Compound, Space group, Case, expt., Functional, Remark, Result
La₈Cu₇O₁₉, C2/c, -, -, r2SCAN+U, -, D_calc 6.95 g/cc; energy relative to competing phases 27 meV per atom
LaBi₂, I4/mmm, -, -, r2SCAN+rVV10, -, V/N 37 Å³ per atom
MgAl3, Pm-3m, -, -, linear response in PBEsol, -, λep 0.40
Cu₄CdSn, P6₃mc, -, -, DFT (r2SCAN), -, V/N 15 Å³ per atom
Cu2ZnGaSi2P3S3, P31, carriers: electrons, -, hybrid DFT (HSE06), -, "minimum direct CB1–CB2 splitting near the CBM (HSE06, up to 5 eV) 0.01 eV"
OsB₄, P4₂/nmc, temperature: 300, -, hybrid DFT (HSE06), -, "lattice thermal conductivity along the c axis at 300 K (BTE, HSE06) 87.05 W/mK"
Lu₂CrO₆, P4₂/nnm, -, -, DFT (r2SCAN), -, shear elastic modulus 41 GPa; modulus of elasticity in tension 114 GPa
ZrSnTe₃, Fddd, (011) face, -, DFT (r2SCAN), -, surface energy σ 0.2 J m-2
TaO₂, C2/m, -, TaO2 (I41/a): volume = 11.31 Å³/atom (diffraction), r2SCAN+rVV10, -, V/N 11 Å³ per atom
MgZr₂N₃, C2/c, -, -, DFT-PBEsol, -, compression modulus 226 GPa
Ge₄Mo₃N₉, P6̄m2, -, -, DFT (r2SCAN), -, V/N 11 Å³ per atom
CaBi₃O₆, R3̄, -, -, DFT (r2SCAN), -, charge-current spin polarization Pj (majority spin positive) 0.00 %; minimum plasma frequency over all directions 1.05 eV; largest principal value of the plasma frequency tensor 4.48 eV; product of bulk resistivity and electron mean free path 29.2 10⁻¹⁶ Ω m²; ρλ along the best axis 11.2 10⁻¹⁶ Ω m²; resistivity times electron mean free path along the axis where the product is largest 150.3 10⁻¹⁶ Ω m²
GeSiB₅, C2, -, -, DFT (r2SCAN), -, D_calc 3.41 g/cc; energy relative to competing phases 39 meV per atom; E_coh 5.64 eV atom⁻¹
Mg₂HgSe₃, P3m1, -, -, DFT (r2SCAN), -, compression modulus 50 GPa
FeNiPt, Imm2, -, -, DFT-PBEsol, -, "lowest principal resistivity ρ_min at 300 K (phonon scattering only) 3.83 μΩ·cm; average current spin polarisation with electron–phonon scattering alone 81 %; abs(mean current spin polarization), e–ph scattering only 81 %; max. current spin polarization P_max over all directions (e–ph scattering only) 90 %"
Pr₃HfAs₂F₇, P3̄m1, -, -, DFT (r2SCAN), -, D_calc 7.05 g/cc; energy relative to competing phases 28 meV per atom
NaSbTe2, Fd-3m, -, -, a fit to the RPA's screening (on r2SCAN's bands), -, screening parameter μ 1.12 Å⁻¹
YAg3In2, P-3m1, -, -, DFT (r2SCAN), -, "Ep,mid/Ep,max of the three principal plasma energies 0.83; solar-weighted absorptance of a planar surface 33 %; daylight transmittance at a film thickness of 10 nm 32 %; −Re(ε)/Im(ε) at a wavelength of 633 nm 0.53; reflectivity at 633 nm 63 %; polarization-dependent reflectance difference (633 nm) 22 points"
CeHfTaO₆, P312, -, -, hybrid DFT (HSE06), the magnetic order is undecided, maximum local magnetic moment 0.95 Bohr magnetons; spontaneous magnetization 0.09 T; energy of the lowest non-ferromagnetic order relative to the ferromagnetic state 0.0 meV per magnetic atom
Cs₃InBiAs, Ima2, -, -, r2SCAN+rVV10, -, magnetic moment 0.0 μB/atom
Pb₃Te₂Se, P3̄m1, -, -, hybrid DFT (HSE06), -, computed bandgap energy 1.0 eV
chalcopyrite-type ZnSnSb₂, -, -, band gap = 0.4 eV, hybrid DFT (HSE06), -, computed bandgap energy 0.6 eV
Co2Al2Ge, P-4c2, -, -, r2SCAN+rVV10, -, V/N 13 Å³ per atom
B8 MgTe, -, -, "MgTe (wurtzite, P63mc): formation enthalpy = -209.3 kJ/mol (298 K)", r2SCAN+rVV10, -, formation energy from the elements -1.0 eV atom⁻¹